| formula | space group | system | functional | remark | result | experimental value |
|---|---|---|---|---|---|---|
| ordered InP₀.₇₅As₀.₂₅ | #24 | Ge-on-As substitution (Ge_As), 1 in 4 | HSE06 hybrid DFT | doubtful | calculated widest band gap in the vicinity of the Fermi level 0.589 eV; net spin magnetization integrated over the cell 1 Bohr magnetons | - |
| rhombohedral bismuth iron oxide | - | - | HSE06 hybrid DFT | - | calculated widest band gap in the vicinity of the Fermi level 3.437 eV; calculated highest occupied to lowest unoccupied eigenvalue gap 3.437 eV; maximum atom-resolved spin moment 4.065 Bohr magnetons | ordered moment 3.9 μB (for Fe, give or take 0.2, including the spin that spreads onto neighbouring oxygen, at 5 K, by inelastic neutron scattering, on a single crystal) |
| GaAl₃P₂As₂ | #115 | Ge-on-Al substitution (Ge_Al) (next to 4 As), 1 in 12 | r2SCAN meta-GGA | - | calculated widest band gap in the vicinity of the Fermi level 1.187 eV; calculated highest occupied to lowest unoccupied eigenvalue gap 0.000 eV | - |
| WSe₂ (tungsten(IV) selenide) | #187 | Mo-on-W substitution (Mo_W) (site 1 of 3), 1 in 12 | HSE06 hybrid DFT | - | calculated widest band gap in the vicinity of the Fermi level 1.573 eV; calculated highest occupied to lowest unoccupied eigenvalue gap 1.573 eV | WSe2 (P-6m2): optical gap 1.65 eV (film, 1 layer, A exciton absorption peak) |
| ordered Sn₀.₁₂₅Si₀.₃₇₅Ge₀.₅ | #42 | - | DD-RSH-CAM | - | calculated widest band gap in the vicinity of the Fermi level 0.854 eV; calculated highest occupied to lowest unoccupied eigenvalue gap 0.854 eV | - |
| chalcopyrite copper aluminum selenide | - | Pd-on-Cu substitution (Pd_Cu), 1 in 16 | TM | doubtful | calculated widest band gap in the vicinity of the Fermi level 0.891 eV | undoped CuAlSe2 (chalcopyrite, I-42d): band gap 2.67 eV |
| CsBaIrH₆ | #216 | Ni-on-Ir substitution (Ni_Ir), 1 in 8 | HSE06 hybrid DFT | - | calculated widest band gap in the vicinity of the Fermi level 2.737 eV; net spin magnetization integrated over the cell 1 Bohr magnetons; maximum atom-resolved spin moment 0.419 Bohr magnetons | - |
| CdZnGeO₄ | #74 | - | HSE06 hybrid DFT | - | calculated widest band gap in the vicinity of the Fermi level 2.592 eV; calculated highest occupied to lowest unoccupied eigenvalue gap 2.592 eV | - |
| Ba₂SiSe₄ | #40 | - | PBEsol0 | - | calculated widest band gap in the vicinity of the Fermi level 4.179 eV; calculated highest occupied to lowest unoccupied eigenvalue gap 4.179 eV | - |
| alpha-nickel(II) molybdate | - | Mg-on-Ni substitution (Mg_Ni) (site 1 of 2), 1 in 4 | N12-SX | - | calculated widest band gap in the vicinity of the Fermi level 3.795 eV; calculated highest occupied to lowest unoccupied eigenvalue gap 3.795 eV; net spin magnetization integrated over the cell 6 Bohr magnetons; maximum atom-resolved spin moment 1.699 Bohr magnetons | undoped NiMoO4 (C2/m): band gap 2.2 eV |
| beta-silyl rubidium | - | - | HISS | - | calculated widest band gap in the vicinity of the Fermi level 3.072 eV; calculated highest occupied to lowest unoccupied eigenvalue gap 3.072 eV | - |
| Sc₂In₃Ga₃N₈ | #8 | neutral N monovacancy (V_N) (site 8 of 8), 32-atom cell | HSE06 hybrid DFT | - | calculated widest band gap in the vicinity of the Fermi level 1.611 eV; calculated highest occupied to lowest unoccupied eigenvalue gap 0.000 eV | - |